* Ga2S3 (space group R-3m), at 3 GPa: M08-SO calculated direct gap E_g,dir 3.676 eV; vs experiment: Ga2S3 (Cc) at ambient pressure: band gap = 3.2 eV
* CsKMg2BiSb (space group Aem2): HSE06 hybrid DFT calculated direct gap E_g,dir 1.315 eV
* BeZnSe2 (space group Cm), uniaxial [010] strain of +1.6%, laterally clamped: DFT (PBEsol) calculated direct gap E_g,dir 2.343 eV
* C2As4O4Se3 (space group C2/c): r²SCAN+D4 calculated direct gap E_g,dir 0.889 eV
* rutile SnO2 (space group P42/mnm), -0.75% biaxial strain in the (100) plane: HSEsol calculated direct gap E_g,dir 2.878 eV; vs experiment: unstrained SnO2 (P42/mnm): band gap = 3.6 eV (300 K, optical)
* Al7P2As3Bi2 (space group R3m), +0.8% biaxial strain in the (0001) plane: HSE06 hybrid DFT calculated direct gap E_g,dir 0.400 eV
* Pb3CdS4 (space group R-3m): GW (G0W0@r²SCAN) calculated direct gap E_g,dir 1.053 eV
* PbCdZn2Se4 (space group P3m1): revPBE0 calculated direct gap E_g,dir 2.880 eV
* C4HN5 (space group P21/c): DD-r²SCANH calculated direct gap E_g,dir 6.898 eV
* MgGeAs2 (space group I-42d), under biaxial strain of +2.4% in the (100) plane, other dimensions fixed: TASK calculated direct gap E_g,dir 1.633 eV
* Sr6TeS4Se (space group C2/m), pressure: 0.5 GPa: HSE06 hybrid DFT calculated direct gap E_g,dir 3.316 eV, m_h* (harmonic average over directions) 0.510 m_e
* ordered AlP0.75As0.25 (space group R3m), using the Ga4P3As cell parameters: HSE06 hybrid DFT calculated direct gap E_g,dir 2.998 eV, m_h* (harmonic average over directions) 0.351 m_e